{"formula": "rock-salt tantalum carbide", "sg": "Fm-3m", "xc": "PET-OMAD-S (machine-learned potential)", "shear modulus (VRH average) [GPa]": 156.3, "VRH Young's modulus [GPa]": 400.9, "single-crystal elastic constant C11 [GPa]": 663.2, "single-crystal elastic constant C12 [GPa]": 129.3, "single-crystal elastic constant C44 [GPa]": 107.5, "Voigt-Reuss-Hill Poisson ratio ν_VRH": 0.282, "measured": "shear modulus 220 GPa (B1, 300 K), Young's modulus 540 GPa, C11 550 GPa (B1, single crystal, neutron data), C12 150 GPa (B1, single crystal, neutron data), C44 153 GPa (B1, single crystal, ultrasonics), Poisson's ratio 0.24 (experiment of Brown et al. 1966)"}
{"formula": "stishovite (SiO2)", "sg": "P42/mnm", "case": "+1% uniaxial strain along [100]", "xc": "PBEsol", "shear modulus (VRH average) [GPa]": 211.5, "VRH Young's modulus [GPa]": 509.3, "strain energy [meV atom⁻¹]": 0.719, "axial stress under uniaxial loading (tensile positive) [GPa]": 3.142, "Voigt-Reuss-Hill Poisson ratio ν_VRH": 0.204, "measured": "unstrained SiO2 (P42/mnm): shear modulus 220 GPa (ultrasonic sound velocities); unstrained SiO2 (stishovite, P42/mnm): Young's modulus 536.2 GPa, Poisson's ratio 0.217"}
{"formula": "HfZr2C", "sg": "P63/mmc", "xc": "PET-OMat-S (machine-learned potential)", "shear modulus (VRH average) [GPa]": 59.02, "VRH Young's modulus [GPa]": 150.6, "single-crystal elastic constant C11 [GPa]": 227.0, "single-crystal elastic constant C12 [GPa]": 77.47, "single-crystal elastic constant C13 [GPa]": 57.17, "single-crystal elastic constant C33 [GPa]": 181.5}
{"formula": "Ga2InAs3", "sg": "I-4m2", "xc": "PBEsol", "shear modulus (VRH average) [GPa]": 35.19, "VRH Young's modulus [GPa]": 89.06, "single-crystal elastic constant C11 [GPa]": 116.3, "single-crystal elastic constant C12 [GPa]": 25.90, "single-crystal elastic constant C13 [GPa]": 47.11, "single-crystal elastic constant C33 [GPa]": 96.88}